DFT results

Zr2CoNi in P21/m, +1% biaxial strain in the (001) plane, other dimensions held / optB88-vdW / calculated band gap: 0.00 eV
CuO (cupric oxide) in F-43m, +2.4% strain along [110], no Poisson relaxation / HSE06 / calculated band gap: 0.00 eV
MgTiAu2Si2 (magnesium titanium gold silicide) in P-6m2, lattice parameters set to MgScAu2Si2 values / r²SCAN+D3(BJ)-ATM / calculated band gap: 0.00 eV
MgAgAs (magnesium silver arsenide) in P4/nmm / r2SCAN / calculated band gap: 0.00 eV
pyrochlore indium disilicate / HLE16 / calculated band gap: 2.86 eV
intermetallic ZrTaNbRu3 in P4mm / PBEsol+DMFT / calculated band gap: 0.00 eV
ordered HfSn0.5Ge0.5O4 in Cmm2 / LMBJ / calculated band gap: 4.64 eV
Na2Ag2ThS4 (sodium silver thorium sulfide) in C2/m / HSE06 / calculated band gap: 2.57 eV
rhombohedral indium monoselenide / r²SCAN+D4 / calculated band gap: 0.83 eV; vs experiment: band gap 1.25 eV (γ, single crystal, 298 K, PL peak energy, exfoliated multilayer flake about 20 nm thick, photoluminescence)
BaMgOPo in P63mc / LDA / calculated band gap: 1.80 eV
Pb6Se4S in C2 / HSE06 / calculated band gap: 0.00 eV
Sc2S3 (scandium(III) sulfide) in R-3c / GW (G0W0 from r²SCAN) / calculated band gap: 3.07 eV; vs experiment: Sc2S3 (Fddd): band gap 2.78 eV
Ta3TiC4 (tantalum titanium carbide) in Pmmm / HSE06 / calculated band gap: 0.00 eV
ordered In0.5Al0.5P in R3m / HSE06 / calculated band gap: 1.94 eV; vs experiment: In0.5Al0.5P (zincblende random alloy, F-43m): smallest direct gap 2.6 eV (film, low-temperature optical absorption)
Cs2ScCl5 (cesium scandium chloride) in P4/mmm / PBEsol / calculated band gap: 3.51 eV
Cs2HfI6 (cesium hafnium iodide) in Fm-3m / PBEsol / calculated band gap: 2.01 eV
WO3 (tungsten trioxide) in P21/c, strained +1.2% in shear between [001] and [010] / M06-SX / calculated band gap: 3.72 eV; vs experiment: unstrained WO3 (phase not stated): band gap 2.8 eV (indirect, approximate)
W2S3Te in P3m1, +2% uniaxial strain along [11-20] / LDA / calculated band gap: 0.24 eV
intermetallic TiNbVW in F-43m, at 4.5 GPa / LDA / calculated band gap: 0.00 eV
ordered Hf0.75Zr0.25Se1.25Te0.75 in P3m1 / HISS+SOC / calculated band gap: 0.00 eV
cubic manganese hexafluorozirconate in Fm-3m, biaxial ε_∥ = +0.5%, (001) plane / r²SCAN+rVV10 / calculated band gap: 3.41 eV
intermetallic Sc2HfCu in P4/mmm, uniaxially strained by -0.5% along [001] / HSE06 / calculated band gap: 0.00 eV
Cs2SrF4 (cesium strontium fluoride) in I4/mmm, biaxial ε_∥ = +1%, (001) plane / HISS+SOC / calculated band gap: 8.55 eV
MgGeP2 in I-42d / HISS+SOC / calculated band gap: 2.35 eV; vs experiment: MgGeP2 (sphalerite, F-43m): band gap 2.0 eV
ordered Ta0.5Nb0.5PtPd4 in C2/m / r²SCAN+SOC / calculated band gap: 0.00 eV
Ba4H4AtCl3 in I4mm / HSE06 / calculated band gap: 4.32 eV
W4S5Se3 in Pm / HSE06 / calculated band gap: 0.00 eV
RbNaZnS2 (rubidium sodium zinc sulfide) in C2/c / PBEsol / calculated band gap: 2.32 eV
wurtzite-stannite MgCu2SiS4, biaxial ε_∥ = +0.5%, (001) plane / HSE06 / calculated band gap: 3.08 eV; vs experiment: unstrained MgCu2SiS4 (orthorhombic, Pmn21): band gap 3.2 eV
LiYRhP (lithium yttrium rhodium phosphide) in F-43m / r²SCAN50 / calculated band gap: 2.27 eV
In5GaAs6 in P31m, on the lattice of In5GaP6 / r²SCANh / calculated band gap: 1.22 eV
Hg3SSe2 in Cc / GAM / calculated band gap: 0.00 eV